Computed values

r²SCAN gives ScLaO3 (R32) (remark: doubtful: it includes the strain energy of another functional's geometry) an energy of formation of -3.7 eV/atom.

GGA-PBE predicts that PbCdTe2 (Imma) has a calculated band gap of 0.0 eV.

r²SCAN predicts that TiO2 (P3221) (+0.8% biaxial strain in the (0001) plane) has a volume of 20 Å³/atom. When unstrained TiO2 (P42/mnm) is measured, the volume is 10.38 Å³/atom (diffraction).

GGA-PBE predicts that Ruddlesden–Popper Ba3Zr2O7 has an energy of formation of -3.2 eV/atom.

GGA-PBEsol gives HfAgGa2 (P4/mmm) (-3% biaxial strain in the (001) plane) a density of states within about 0.2 eV of the Fermi level of 0.328 states/eV per atom and a mean Fermi velocity of 7.045 10⁵ m/s.

MACE-MPA-0 (machine-learned potential) gives L12 YAl3 a shear modulus (Hill average) of 60.49 GPa, a Young's modulus (Hill average) of 142.5 GPa, an elastic constant C11 of 139.4 GPa, an elastic constant C12 of 40.84 GPa, an elastic constant C44 of 69.37 GPa and a Poisson's ratio (Hill average) of 0.178.

GFN1-xTB (tight binding) gives PbGe7 (Pmm2) (remark: without LO-TO splitting) a top optical phonon of 224 cm-1.

GLLB-SC gives a two-dimensional crystal of ordered Hf0.5Zr0.5Se2 (uniaxial strain of -1.2% in the sheet plane, transverse to the shortest primitive vector) a hole mass (harmonic mean over directions) of 0.202 m_e.

PET-OMat-S+D3(BJ) (machine-learned potential) gives CdMnTe2 (Cm) an energy of formation of -0.2 eV/atom.

DFT-LDA gives Fe2Au3Ni3 (P-4m2) a density of states within about 0.2 eV of the Fermi level of 1.329 states/eV per atom, a spin polarisation near the Fermi level of -75.71 % and a largest spin moment on one atom of 2.928 μB.

GGA-PBE gives a two-dimensional crystal of ordered WSe1.5S0.5 (under an in-plane biaxial strain of +0.5%) (remark: doubtful) an electron affinity of 3.9 eV.

MACE-MPA-0 (machine-learned potential) gives WMoIrPt (Pmm2) a volume of 15 Å³/atom.